Simulation summary

According to DFT-PBE, MoN (P63/mmc) (shear strain of +3.6% between the [1-100] and [0001] directions) has an average nearest-neighbor distance ⟨dNN⟩ of 2.135 Å, a shortest Mo–neighbor distance in the first coordination shell of 2.112 Å and a longest Mo–X distance (X = first-shell neighbor) of 2.256 Å.
At the DFT-PBE level, ordered Hf0.5Zr0.5O2 (Pc) ((010) plane strained biaxially by +2.25%, remaining dimensions unchanged) shows an average nearest-neighbor distance ⟨dNN⟩ of 2.092 Å, a shortest Zr–neighbor distance in the first coordination shell of 2.076 Å and a longest Zr–X distance (X = first-shell neighbor) of 2.371 Å.
According to DFT-PBEsol, TlGaSb2 (P4/mmm) (at the lattice parameters of TlGaBi2) has an average nearest-neighbor distance ⟨dNN⟩ of 3.333 Å and an average Sb-site bond length (12 nearest neighbors) of 3.402 Å.
At the DFT-PBEsol level, LaYOsMg (F-43m) (at the lattice parameters of LuYOsMg) shows an average nearest-neighbor distance ⟨dNN⟩ of 2.993 Å and an average La-site bond length (8 nearest neighbors) of 2.993 Å.
At the DFT-PBEsol level, an ultrathin sheet of Ti3SeS5 (at the lattice parameters of Hf3SeS5) shows an average nearest-neighbor distance ⟨dNN⟩ of 2.462 Å, an out-of-plane distance between the outermost atoms of 2.801 Å and an average Ti-site bond length (6 nearest neighbors) of 2.477 Å.
According to DFT-PBE, a sheet of Hf2Zr3S10 (+1.2% biaxial strain in its plane) has an average nearest-neighbor distance ⟨dNN⟩ of 2.572 Å, an out-of-plane distance between the outermost atoms of 2.873 Å, a shortest Zr–neighbor distance in the first coordination shell of 2.580 Å and a longest Zr–X distance (X = first-shell neighbor) of 2.586 Å.
At the DFT-r2SCAN level, ordered W0.6Mo0.4 (C2/m) ((001) plane strained biaxially by +1.6%, remaining dimensions unchanged) shows an average nearest-neighbor distance ⟨dNN⟩ of 2.761 Å, a shortest W–neighbor distance in the first coordination shell of 2.761 Å and a longest W–X distance (X = first-shell neighbor) of 2.781 Å.
At the DFT-r2SCAN level, Sn2Si4C3Ge3 (Cm) ((010) plane strained biaxially by +2.4%, remaining dimensions unchanged) shows an average nearest-neighbor distance ⟨dNN⟩ of 2.117 Å, a shortest C–neighbor distance in the first coordination shell of 1.928 Å and a longest C–X distance (X = first-shell neighbor) of 2.356 Å.
According to DFT-PBEsol, Pd3Ru2PtSi3 (Amm2) ((001) plane strained biaxially by +2%, remaining dimensions unchanged) has an average nearest-neighbor distance ⟨dNN⟩ of 2.430 Å, a shortest Pt–neighbor distance in the first coordination shell of 2.385 Å and a longest Pt–X distance (X = first-shell neighbor) of 3.000 Å.
According to DFT-r2SCAN, TiSnSi2O8 (C2) has an average nearest-neighbor distance ⟨dNN⟩ of 1.662 Å and an average Ti-site bond length (4 nearest neighbors) of 1.802 Å.
At the DFT-PBE level, NiRu3Si8 (Pm-3m) (at the lattice parameters of Co3NiSi8) shows an average nearest-neighbor distance ⟨dNN⟩ of 2.263 Å and an average Ru-site bond length (8 nearest neighbors) of 2.366 Å.
At the DFT-PBEsol level, MgCdHf2O6 (R3) (+1.12% shear strain between [0001] and [11-20]) shows an average nearest-neighbor distance ⟨dNN⟩ of 2.052 Å, a shortest Hf–neighbor distance in the first coordination shell of 2.025 Å and a longest Hf–X distance (X = first-shell neighbor) of 2.149 Å.
According to DFT-PBE, WMoN2 (Imm2) (+2.4% uniaxial strain along [010], other dimensions held) has an average nearest-neighbor distance ⟨dNN⟩ of 2.198 Å, a shortest N–neighbor distance in the first coordination shell of 2.179 Å and a longest N–X distance (X = first-shell neighbor) of 2.276 Å.
At the DFT-PBEsol level, Na2PtH6 (Fm-3m) ((001) plane strained biaxially by +3%, remaining dimensions unchanged) shows an average nearest-neighbor distance ⟨dNN⟩ of 1.859 Å, a shortest H–neighbor distance in the first coordination shell of 1.645 Å and a longest H–X distance (X = first-shell neighbor) of 1.645 Å.
At the DFT-r2SCAN level, WV2MoO10 (P-4) (+2% uniaxial strain along [100], other dimensions held) shows an average nearest-neighbor distance ⟨dNN⟩ of 1.730 Å, a shortest O–neighbor distance in the first coordination shell of 1.613 Å and a longest O–X distance (X = first-shell neighbor) of 1.978 Å.
At the DFT-PBEsol level, ordered Sc0.5In0.5N (C2/m) ((001) plane strained biaxially by +2%, remaining dimensions unchanged) shows an average nearest-neighbor distance ⟨dNN⟩ of 2.275 Å, a shortest In–neighbor distance in the first coordination shell of 2.320 Å and a longest In–X distance (X = first-shell neighbor) of 2.374 Å.
According to DFT-PBEsol, corundum-type In2O3 (R-3c) ((0001) plane strained biaxially by -2.4%, remaining dimensions unchanged) has an average nearest-neighbor distance ⟨dNN⟩ of 2.094 Å, a shortest O–neighbor distance in the first coordination shell of 2.094 Å and a longest O–X distance (X = first-shell neighbor) of 2.225 Å.
At the DFT-PBE level, TiO2 (R32) (on the lattice of SnO2) shows an average nearest-neighbor distance ⟨dNN⟩ of 1.857 Å and an average Ti-site bond length (4 nearest neighbors) of 1.861 Å.
At the DFT-r2SCAN level, ordered Sn0.25Ge0.75S (C2/m) (at the lattice parameters of SnGe3Se4) shows an average nearest-neighbor distance ⟨dNN⟩ of 2.570 Å and an average S-site bond length (6 nearest neighbors) of 2.874 Å.
At the rev-vdW-DF2 level, Mo3SnTe8 (Pmm2) (shear strain of +6.75% between the [100] and [001] directions) shows an average nearest-neighbor distance ⟨dNN⟩ of 2.763 Å, a shortest Mo–neighbor distance in the first coordination shell of 2.705 Å and a longest Mo–X distance (X = first-shell neighbor) of 2.880 Å.
According to DFT-r2SCAN, ScNbO4 (P-4m2) (at the lattice parameters of YNbO4) has an average nearest-neighbor distance ⟨dNN⟩ of 2.024 Å and an average Sc-site bond length (4 nearest neighbors) of 2.070 Å.
According to DFT-PBEsol, an ultrathin sheet of ordered In0.5Ga0.5Se (in-plane εxx = εyy = +1%) has an average nearest-neighbor distance ⟨dNN⟩ of 2.563 Å, an out-of-plane distance between the outermost atoms of 5.057 Å, a shortest In–neighbor distance in the first coordination shell of 2.603 Å and a longest In–X distance (X = first-shell neighbor) of 2.616 Å.
According to rev-vdW-DF2, TiSn3S7Se (P3m1) (-4.5% uniaxial strain along [11-20], other dimensions held) has an average nearest-neighbor distance ⟨dNN⟩ of 2.530 Å, a shortest Ti–neighbor distance in the first coordination shell of 2.425 Å and a longest Ti–X distance (X = first-shell neighbor) of 2.527 Å.
According to DFT-PBEsol, CsAuSe (Cmcm) ((001) plane strained biaxially by +2.25%, remaining dimensions unchanged) has an average nearest-neighbor distance ⟨dNN⟩ of 2.822 Å, a shortest Se–neighbor distance in the first coordination shell of 2.424 Å and a longest Se–X distance (X = first-shell neighbor) of 2.424 Å.
According to DFT-r2SCAN, CoNi3Si8 (Pmmm) (+1.5% biaxial strain in the (001) plane, other dimensions held) has an average nearest-neighbor distance ⟨dNN⟩ of 2.319 Å, a shortest Ni–neighbor distance in the first coordination shell of 2.324 Å and a longest Ni–X distance (X = first-shell neighbor) of 2.352 Å.
According to DFT-PBEsol, Nb6TlIn (Pm-3) (at the lattice parameters of Nb6CdIn) has an average nearest-neighbor distance ⟨dNN⟩ of 2.690 Å and an average Tl-site bond length (12 nearest neighbors) of 2.931 Å.
According to DFT-PBEsol, CoNiB2 (P21/m) (-2.4% strain along [001], no Poisson relaxation) has an average nearest-neighbor distance ⟨dNN⟩ of 1.920 Å, a shortest Ni–neighbor distance in the first coordination shell of 2.051 Å and a longest Ni–X distance (X = first-shell neighbor) of 2.158 Å.
According to DFT-PBEsol, Ru2Co3Ni3 (P4mm) (at the lattice parameters of Fe2Co3Ni3) has an average nearest-neighbor distance ⟨dNN⟩ of 2.448 Å and an average Ru-site bond length (12 nearest neighbors) of 2.465 Å.
At the DFT-PBEsol level, Pt3NiGeSi3 (Pm) (+2% strain along [100], no Poisson relaxation) shows an average nearest-neighbor distance ⟨dNN⟩ of 2.390 Å, a shortest Ge–neighbor distance in the first coordination shell of 2.395 Å and a longest Ge–X distance (X = first-shell neighbor) of 2.817 Å.
When SrAu5 (P6/mmm) is measured, a = 5.627, c = 4.616 Å (diffraction). According to DFT-PBEsol, SrAu5 (P6/mmm) (remark: doubtful) has an average nearest-neighbor distance ⟨dNN⟩ of 2.868 Å, a c of 4.590 Å and an avg. 1NN shell distance (Au site) of 2.801 Å.
According to DFT-PBEsol, B2 RuAl (Pm-3m) (-4.5% uniaxial strain along [001], other dimensions held) has an average nearest-neighbor distance ⟨dNN⟩ of 2.539 Å, a shortest Ru–neighbor distance in the first coordination shell of 2.539 Å and a longest Ru–X distance (X = first-shell neighbor) of 2.539 Å.
At the DFT-PBE level, Sn2S3Te (Ima2) (+4.5% shear strain between [100] and [001]) shows an average nearest-neighbor distance ⟨dNN⟩ of 2.654 Å, a shortest S–neighbor distance in the first coordination shell of 2.582 Å and a longest S–X distance (X = first-shell neighbor) of 2.697 Å.